DFT results

Crystal; Space group; Case; Method; Remark; Result; experiment
TlZnCsF4; I4mm; -; PBEsol; without LO-TO splitting; highest optical phonon frequency at Γ 392 cm⁻¹; -
NiCoIn2Sb2; R3m; +0.5% biaxial strain in the (10-10) plane; r²SCAN+rVV10; -; volume 19.5 Å³ per atom; -
InNaRb2I4; P2/m; -; r²SCAN; without LO-TO splitting; highest optical phonon frequency at Γ 112 cm⁻¹; -
RhIrBaO6; P312; -1% uniaxial strain along [0001]; PBEsol; -; lowest optical phonon frequency at Γ (imaginary shown as negative) 87.90 cm⁻¹; -
CdSnAg2Cl6; R3; -; LDA; -; "G_VRH 4.69 GPa; Hill Young's modulus E_H 13.67 GPa; C11 74.23 GPa; C12 62.46 GPa; C13 52.01 GPa"; -
Zn2GeO4; I-42m; on the lattice of Zn2SiO4; PET-OMat-S (machine-learned potential); without LO-TO splitting; highest optical phonon frequency at Γ 724 cm⁻¹; unstrained Zn2GeO4 (R-3): highest zone-centre phonon = 802 cm⁻¹ (micro-Raman)
Ni2Y2Te; P-6m2; -1% biaxial strain in the (0001) plane; revTPSS; -; density of electronic states g(E) within roughly 0.2 eV on either side of the Fermi level 1.161 states/eV per atom; -
Ag2ThSr2S5; C2/m; -; r²SCAN+D4; -; theoretical E_gap 1.46 eV; -
ZnMg4Se5; I-4m2; -; PET-OMat-S (machine-learned potential); -; volume 26.3 Å³ per atom; -
InScN2; P4/nmm; -; PET-OMAD-S (machine-learned potential); without LO-TO splitting; highest optical phonon frequency at Γ 582 cm⁻¹; -
CuAu2SrGe; Imm2; on the lattice of SrAu2AgGe; BEEF-vdW; -; density of electronic states g(E) within roughly 0.2 eV on either side of the Fermi level 0.428 states/eV per atom; -
orthorhombic VInO4; -; +1.5% biaxial strain in the (100) plane; PBEsol; -; theoretical E_gap 3.13 eV; -
Sr3STe2; P-3m1; -; WC; -; CBM effective mass 0.37 m_0; -
Ba2STe; R3m; -; HSE06; -; theoretical E_gap 3.08 eV; -
SnCs2GeF2Br4; Pm; -; r²SCAN+SOC; -; formation enthalpy -1.82 eV/atom; -
Al2In3As2NP2; Cm; -; optB86b-vdW; doubtful: it includes the strain energy of another functional's geometry; ΔH_mix relative to In3Al2N3P2 (Cm) and In3Al2As3P2 (Cm) 0.342 meV atom⁻¹; -
NiAuIn2; P4/mmm; at 10 GPa; HSE06; "doubtful: it relaxed to a cell whose proportions differ from the given one's by over 8%; without LO-TO splitting"; highest optical phonon frequency at Γ 188 cm⁻¹; -
CsNaS; P-6m2; -; vdW-DF3-opt1; -; bulk modulus B_0 22 GPa; -
Mo5Sc; P4/mmm; -; r²SCAN; -; "a-axis lattice constant 3.162 Å; c-axis lattice parameter 9.855 Å; ρ 8.841 g cm⁻³; mean NN distance 2.729 Å; average distance from Sc to its 14 nearest neighbors 3.039 Å"; -
Cu5V; Cmmm; -; PBEsol; not the ground state; volume 11.8 Å³ per atom; -
Ag2Ba2AsSb; P-6m2; -; PET-MAD-S 1.6 (machine-learned potential); -; formation enthalpy -0.94 eV/atom; -
AlInCaCl6; P312; -; PET-MAD-S 1.6 (machine-learned potential); -; "C44 6.19 GPa; highest Γ-point phonon frequency of the simulation cell 341.3 cm⁻¹; Poisson's ratio (Voigt–Reuss–Hill average) 0.363; v_L (polycrystal) 3.372 km s⁻¹; transverse elastic wave velocity in the polycrystal 1.564 km s⁻¹; Debye temperature Θ_D from the average sound velocity 170.3 K"; -
PbSnGe2Si2; P-1; -; r²SCAN; -; volume 26.2 Å³ per atom; -
In2Sb2S3Se3; R3m; on the lattice of Bi2Sb2S3Se3; r²SCAN+D3(BJ); -; theoretical smallest valence-to-conduction band gap at the same k-point 1.305 eV; -